First-principles data

With r²SCAN, we obtain for AlNaSi (P4/nmm) a shear elastic modulus of 28 GPa and a Young's modulus of 69 GPa.
With GGA-PBE, we obtain for NiK2P2 (Cmcm) a volume per atom of 25.1 Å³ per atom. Measurements on it find a volume of 24.76 Å³/atom (diffraction).
Calculations on IrSr2H5 (I4mm) with r²SCAN yield a volumetric mass density of 5.57 g cm⁻³, an energy above the convex hull of competing phases of -47 meV atom⁻¹ and a cohesive energy per atom of 3.50 eV atom⁻¹. In experiments on IrSr2H5 (fluorite-type metal lattice, Fm-3m), the density is 5.46 g/cm³.
Calculations on matlockite-type SrBrF (P4/nmm) with r²SCAN yield a shear elastic modulus of 23 GPa and a Young's modulus of 58 GPa.
Calculations on CdCs2I2Cl2 (I4/mmm) with r²SCAN yield a volumetric mass density of 4.22 g cm⁻³, an energy above the convex hull of competing phases of -8 meV atom⁻¹ and a cohesive energy per atom of 2.75 eV atom⁻¹.
With r²SCAN+rVV10, we obtain for ZrBrCl (C2/m) a volumetric mass density of 4.79 g cm⁻³ and a cohesive energy per atom of 4.66 eV atom⁻¹.
With r²SCAN+U+rVV10, we obtain for MnSbF8 (C2) a volume per atom of 12.7 Å³ per atom.
Calculations on CrFe3O6 (R3) with r²SCAN yield a formation enthalpy of -1.87 eV atom⁻¹.